Simulation summary

compound  space group  method  remark  result  observed
ZrMnGe2  Pbam  r²SCAN  -  maximum on-site magnetic moment 3.11 Bohr magnetons; magnetization 0.00 T; magnitude of the spin polarization at the Fermi level 0.00 %; FM stabilisation energy against the most favourable competing order -26 meV per magnetic atom  -
Rh₄FeGe₂  R-3m, no. 166  r²SCAN  -  maximum on-site magnetic moment 3.33 Bohr magnetons; magnetization 0.50 T; magnitude of the spin polarization at the Fermi level 12 %; FM stabilisation energy against the most favourable competing order 9 meV per magnetic atom  -
GdICl₂  C2/m, no. 12  r2SCAN+rVV10  -  maximum on-site magnetic moment 6.95 Bohr magnetons; magnetization 0.00 T; FM stabilisation energy against the most favourable competing order -2 meV per magnetic atom  -
perovskite RhCaO₃  -  r²SCAN  -  maximum on-site magnetic moment 0.50 Bohr magnetons; magnetization 0.21 T; magnitude of the spin polarization at the Fermi level 100 %  -
Co₂TaB₃  Pnma, no. 62  r²SCAN  -  maximum on-site magnetic moment 1.09 Bohr magnetons; magnetization 0.38 T; magnitude of the spin polarization at the Fermi level 8 %; FM stabilisation energy against the most favourable competing order 6 meV per magnetic atom  -
BiNiO(AsO4)  P21/c  r2SCAN+U  -  maximum on-site magnetic moment 1.71 Bohr magnetons; magnetization 0.00 T; FM stabilisation energy against the most favourable competing order -4 meV per magnetic atom  -
pyrochlore iridate Ir₂Y₂O₇  -  r2SCAN+rVV10  -  maximum on-site magnetic moment 0.50 Bohr magnetons; magnetization 0.18 T; magnitude of the spin polarization at the Fermi level 85 %; FM stabilisation energy against the most favourable competing order 7 meV per magnetic atom  -
Mg₂La₂Sb₃  C2/m, no. 12  r2SCAN+rVV10  the magnetic order is undecided  maximum on-site magnetic moment 0.08 Bohr magnetons; magnetization 0.02 T; magnitude of the spin polarization at the Fermi level 2 %; FM stabilisation energy against the most favourable competing order 1 meV per magnetic atom  -
CrGdTeO₆  P-31c, no. 163  r2SCAN+U  -  maximum on-site magnetic moment 6.88 Bohr magnetons; magnetization 0.00 T; FM stabilisation energy against the most favourable competing order -3 meV per magnetic atom  -
MgV2O5  Cmcm  r2SCAN+rVV10  -  maximum on-site magnetic moment 0.68 Bohr magnetons; magnetization 0.00 T; FM stabilisation energy against the most favourable competing order -4 meV per magnetic atom  -
pyrochroite Mn(OH)2  P-3m1  r²SCAN  -  maximum on-site magnetic moment 4.26 Bohr magnetons; magnetization 0.00 T; FM stabilisation energy against the most favourable competing order -9 meV per magnetic atom  ordered moment = 4.9 μB (trigonal, for Mn, 4.2 K)
SbSi₃₁O₆₄  C2, no. 5  r²SCAN  the magnetic order is undecided  maximum on-site magnetic moment 0.20 Bohr magnetons; magnetization 0.01 T  -
ZnFe₄  Fmmm, no. 69  r²SCAN  the magnetic order is undecided  maximum on-site magnetic moment 2.79 Bohr magnetons; magnetization 2.03 T; magnitude of the spin polarization at the Fermi level 42 %; FM stabilisation energy against the most favourable competing order 3 meV per magnetic atom  -
MnCu₁₆Bi₇O₃₂  C2, no. 5  r2SCAN+U  -  maximum on-site magnetic moment 3.49 Bohr magnetons; magnetization 0.00 T; FM stabilisation energy against the most favourable competing order -7 meV per magnetic atom  -
Fe3CoAl4  P4/mmm  r²SCAN  -  maximum on-site magnetic moment 2.19 Bohr magnetons; magnetization 0.00 T; magnitude of the spin polarization at the Fermi level 0.00 %; FM stabilisation energy against the most favourable competing order -47 meV per magnetic atom  -
rhombohedral CuLaO₃  -  r2SCAN+U  -  maximum on-site magnetic moment 0.79 Bohr magnetons; magnetization 0.00 T; FM stabilisation energy against the most favourable competing order -184 meV per magnetic atom  -
Au₄Cr  I4/m, no. 87  r²SCAN  -  maximum on-site magnetic moment 3.78 Bohr magnetons; magnetization 0.00 T; magnitude of the spin polarization at the Fermi level 0.00 %; FM stabilisation energy against the most favourable competing order -98 meV per magnetic atom  ordered moment = 3.2 μB (Au4X structure, for Cr, literature magnetic measurement)
Y7GaCr8Te8O48  P-1  r2SCAN+U  -  maximum on-site magnetic moment 2.42 Bohr magnetons; magnetization 0.00 T; FM stabilisation energy against the most favourable competing order -5 meV per magnetic atom  -
Sn₆Mn₆Sc  P6/mmm, no. 191  r²SCAN  the magnetic order is undecided  maximum on-site magnetic moment 3.57 Bohr magnetons; magnetization 0.00 T; magnitude of the spin polarization at the Fermi level 0.00 %; FM stabilisation energy against the most favourable competing order -4 meV per magnetic atom  ordered moment = 2.15 μB (powder, for Mn, 2 K, neutron diffraction)
Ag8Nb(BC4N4)7(CN)4  R3  r²SCAN  the magnetic order is undecided  maximum on-site magnetic moment 0.80 Bohr magnetons; magnetization 0.02 T; FM stabilisation energy against the most favourable competing order 0.0 meV per magnetic atom  -
CoNb3Se8  P-6m2  r2SCAN+rVV10  the magnetic order is undecided  maximum on-site magnetic moment 1.24 Bohr magnetons; magnetization 0.00 T; magnitude of the spin polarization at the Fermi level 0.00 %; FM stabilisation energy against the most favourable competing order -11 meV per magnetic atom  -
CuZn₃O₉P₂  C2/m, no. 12  r²SCAN  -  maximum on-site magnetic moment 0.72 Bohr magnetons; magnetization 0.00 T; FM stabilisation energy against the most favourable competing order -12 meV per magnetic atom  -
CoTe₇S₈O₃₂  P1, no. 1  r2SCANh  the magnetic order is undecided  maximum on-site magnetic moment 2.95 Bohr magnetons; magnetization 0.05 T  -
Rb₃Ge₄  P-4, no. 81  r²SCAN  -  maximum on-site magnetic moment 0.07 Bohr magnetons; magnetization 0.01 T; magnitude of the spin polarization at the Fermi level 2 %  -